Calculated properties

crystal & space group & system & experiment & theory & result \\
\hline
wurtzite ZnSe & - & - & - & r2SCAN meta-GGA & magnetic moment 0.00 μB per atom \\
cubic KNa$_{2}$Bi & Fm-3m, no. 225 & inversion: 0.34, field: 1.5 & - & Kwant & J$_{tunnel}$ 6686.3 kA/cm² \\
orthorhombic perovskite RbNbO$_{3}$ & - & - & volume 13.63 Å³/atom (300 K, diffraction) & r2SCAN meta-GGA & volume per atom 13.8 Å^3/atom \\
cubic ordered In$_{0.75}$Ga$_{0.25}$P & P-43m, no. 215 & - & - & r2SCAN meta-GGA & formation energy per atom -0.40 eV per atom \\
ZnO & - & - & ZnO (P63mc): saturation moment per atom 0.0045 μB (298 K, defect-induced, 480 nm sputtered oxygen-tuned film; thicker films diamagnetic, SQUID magnetometry) & r2SCAN meta-GGA & magnetic moment 0.00 μB per atom \\
orthorhombic MgZn$_{2}$O$_{3}$ & Imm2, no. 44 & - & - & r2SCAN meta-GGA & volume per atom 11.8 Å^3/atom \\
zinc-blende GaSb & F-43m & - & - & an eight-band fit to HSE06 with spin-orbit coupling & effective Kane energy in the fit to HSE06's bands 20.80 eV; mass of the lowest empty band at Γ in the fit to HSE06's bands 0.036 m₀; heavy holes' mass along [100] in the fit to HSE06's bands 0.24 m₀ \\
monoclinic POCl$_{2}$F & P2$_{1}$/c, no. 14 & - & - & r²SCAN+rVV10 & magnetic moment 0.00 μB per atom \\
perovskite KNiF$_{3}$ & Pm-3m, no. 221 & kelvin: 300 & Néel temperature 246 K (perovskite, single crystal) & UppASD & maximum magnon frequency at 300 K 24 THz; maximum magnon frequency at 0 K 27.4 THz; Néel temperature by the dynamics' Monte Carlo 636 K \\
orthorhombic LiMnPO$_{4}$ & Pna2$_{1}$, no. 33 & - & - & r2SCAN meta-GGA & magnetic moment 0.00 μB per atom \\
hexagonal ZnS & - & - & - & r2SCAN meta-GGA & energy to dissolve one formula unit of the magnesium compound in the host 150 meV per formula unit; energy to dissolve one formula unit of the host in the rock-salt magnesium compound 710 meV per formula unit; energy of the random half-and-half alloy on the host's lattice, above the two compounds 49 meV per formula unit \\
cubic ordered GaAs$_{0.75}$P$_{0.25}$ & P-43m, no. 215 & - & - & r2SCAN meta-GGA & ρ 5.02 g/cm3; energy relative to competing phases 5 meV/atom; cohesive energy per atom 3.39 eV per atom \\